DFT results

| compound | space group | system | theory | remark | result | measured |
|---|---|---|---|---|---|---|
| GaAl3N4 | Pm-3m | - | r2SCAN | - | Tr(κ_L)/3 at 300 K 36.24 W/(m K); average κ_L at 300 K (isotopically pure) 36.58 W/(m K) | - |
| CsCl-type GaCo | - | +2% biaxial strain in the (111) plane | LDA | - | electronic density of states near the Fermi level (within about 0.2 eV) 0.712 states/eV per atom; mean magnitude of the group velocity on the Fermi surface 2.698 10⁵ m/s; E_strain 11.49 meV per atom; mean biaxial stress (tension positive) 8.176 GPa | - |
| SrCaNCl | P63mc | - | GW (G₀W₀@r²SCAN) | - | calculated energy gap 3.66 eV | - |
| AlGa3N2P2 | Cm | +1.5% uniaxial strain along [010] | PET-OMat-S+D3(BJ) (machine-learned potential) | - | lowest zone-centre optic mode frequency (negative when imaginary) 83.17 1/cm | - |
| Si4Ge3Sn | Cm | -1% biaxial strain in the (001) plane | HSEsol | - | E_strain 2.110 meV per atom; mean biaxial stress (tension positive) -1.495 GPa | - |
| Ti2HfScC4 | P2/m | - | HSE06 | doubtful: it includes the strain energy of another functional's geometry | enthalpy of formation -0.81 eV atom⁻¹ | - |
| PbSnSi2S6 | P312 | - | rVV10 | - | atomic volume 24.6 A^3/atom | - |
| ZnAg2Pd2 | I4/mmm | - | SCAN | doubtful: it includes the strain energy of another functional's geometry | enthalpy of formation -0.30 eV atom⁻¹ | - |
| FePdPt2 | P4/mmm | +0.75% uniaxial strain along [110] | N12 | - | lowest zone-centre optic mode frequency (negative when imaginary) 94.69 1/cm | - |
| rutile GeO2 | P42/mnm | +2.4% uniaxial strain along [110] | rigid-ion Morse (force field) | - | E_strain 6.845 meV per atom; uniaxial stress (tension positive) 9.405 GPa | - |
| beta-TaNO | - | - | r2SCAN | - | mean electronic dielectric constant ε_∞ 7.896; polarization-averaged long-wavelength refractive index 2.810 | - |
| InYN2 | I-42d | - | r2SCAN | - | ρ 5.689 g/cm3; nearest-neighbor distance averaged over all atoms 2.207 Å; unit-cell edge length a 5.119 Å; c-axis lattice parameter 10.33 Å; mean In-site bond distance (CN = 4) 2.190 Å | - |
| Al8As3N5 | I-4m2 | - | optB86b-vdW | doubtful: it includes the strain energy of another functional's geometry | ΔH_mix relative to AlAs (F-43m) and AlN (F-43m) 397.9 meV per atom | - |
| AlInLi2S2Se2 | P1 | - | r²SCAN+SOC | - | calculated lowest direct band-gap energy E_dir 2.972 eV | - |
| AgAlSiTe4 | I-4 | - | TASK | - | effective mass of electrons 0.54 m_0 | - |
| Co3Fe2Mn | P4/mmm | +2.4% biaxial strain in the (110) plane | r2SCAN | - | net magnetic moment μ 2.34 Bohr magnetons per atom | - |
| Al3TlInSb5 | Imm2 | - | PET-OMat-S (machine-learned potential) | - | bulk modulus K 42 GPa | - |
| ZnTi4 | I4/mmm | -1.2% biaxial strain in the (100) plane | HSE06 | - | calculated energy gap 0.00 eV | - |
| NiSi | Pmmn | on the lattice of NiAl | r2SCAN | without LO-TO splitting | highest-frequency Γ mode without LO–TO splitting 307 1/cm | NiSi (Pnma): highest zone-centre phonon = 398 cm⁻¹ (film, Raman scattering at room temperature) |
| TiWTa2 | F-43m | - | TM | - | atomic volume 16.9 A^3/atom | - |
| Sn2PdTeS4Se | P1 | - | r²SCAN+D3(BJ) | - | atomic volume 23.6 A^3/atom | - |
| Sr2Ra4Se3S3 | C2 | - | PBEsol | doubtful | effective mass of electrons 0.42 m_0 | - |
| antifluorite K2S | - | - | PBEsol | - | atomic volume 33.0 A^3/atom | volume = 33.65 Å³/atom (diffraction) |
| delafossite CuGaO2 | R-3m | +0.5% biaxial strain in the (10-10) plane | HSE06 | - | calculated energy gap 2.37 eV | unstrained CuGaO2 (R-3m): band gap = 2.55 eV (powder, optical absorption) |